Q: What does PBEsol give for alpha-AgGaO2 (-1% uniaxial strain along [11-20])?
A: The calculated E_g is 0.64 eV.
As measured, unstrained AgGaO2 (α, R-3m) has a band gap of 2.4 eV.

Q: What does HSE06 give for AuCaCuLa (space group P3m1)?
A: The calculated E_g is 0.00 eV.

Q: What does HSE06 give for Ga2SeSi (space group I-42d)?
A: The calculated E_g is 1.74 eV.

Q: What does HSE06+D3(BJ) give for Cl4NaNbO (space group C2)?
A: The calculated E_g is 3.60 eV.

Task: estimate the PBEsol+DMFT result for MnTe4Zn3 (space group P-42m) (-1.6% biaxial strain in the (110) plane).
Answer: calculated E_g 1.49 eV

Q: What does HSE06 give for RuTi3Zn4 (space group P4/mmm)?
A: The calculated E_g is 0.00 eV.

Q: What does HISS give for BeCdS4Zn2 (space group P-42m)?
A: The calculated E_g is 3.86 eV.

Task: estimate the HSE06 result for MoSi2-type PdTi2 (space group I4/mmm) (-1.5% biaxial strain in the (100) plane).
Answer: calculated E_g 0.00 eV

Task: estimate the HSE06 result for AuCdKS2 (space group P2/c).
Answer: calculated E_g 2.98 eV

Task: estimate the HSE06 result for MgO4Sr (space group C2).
Answer: calculated E_g 4.93 eV

Q: What does HSE06 give for CdMnTe2 (space group Pmm2) (remark: not the ground state)?
A: The calculated E_g is 1.59 eV.
Experimentally, CdMnTe2 (alloy, F-43m) has a band gap of 2.1 eV (293 K, optical absorption edge).

Task: estimate the r2SCAN result for AlAs3In2 (space group Cm) (on the lattice of In2AlSb3).
Answer: calculated E_g 0.00 eV

Q: What does DD-r²SCANH give for Al4GeO8 (space group C2/m)?
A: The calculated E_g is 7.97 eV.

Task: estimate the PBEsol result for Cu3InO2 (space group P2).
Answer: calculated E_g 0.00 eV

Task: estimate the PBEsol result for Al2InN5Sc2 (space group C2/m).
Answer: calculated E_g 1.73 eV

Q: What does HSE06 give for stannite-type Cu2GeS4Zn?
A: The calculated E_g is 1.64 eV.
Experimentally, Cu2GeS4Zn (I-42m) has a band gap of 2.25 eV (stannite, 300 K, direct).

Task: estimate the HSE06+D3 result for HRhS2 (space group Pmn21) (+2% biaxial strain in the (010) plane, other dimensions held) (remark: doubtful: the k-points may have missed a band edge, or a crossing of bands).
Answer: calculated E_g 1.50 eV

Task: estimate the r2SCAN result for Co2InMn (space group Fm-3m).
Answer: calculated E_g 0.00 eV

Task: estimate the B1WC result for NiAs-type MgTe (space group P6_3/mmc).
Answer: calculated E_g 1.68 eV
Experiment gives MgTe (phase not stated) a band gap of 3.49 eV.

Task: estimate the DD-r²SCANH result for Ba2GaO6Ta (space group Fm-3m).
Answer: calculated E_g 6.38 eV

Task: estimate the PBEsol+DMFT result for NbPtSe6Ti (space group P3m1).
Answer: calculated E_g 0.00 eV

Q: What does LDA give for CO2 (space group R-3c) (remark: doubtful: the pseudopotential, basis or grid may have caused an error)?
A: The calculated E_g is 7.16 eV.

Task: estimate the rSCAN result for OTa (space group P4/nmm) (+2.4% uniaxial strain along [001]).
Answer: calculated E_g 0.00 eV

Q: What does N12 give for AgAuNa2Te2 (space group P-6m2)?
A: The calculated E_g is 0.00 eV.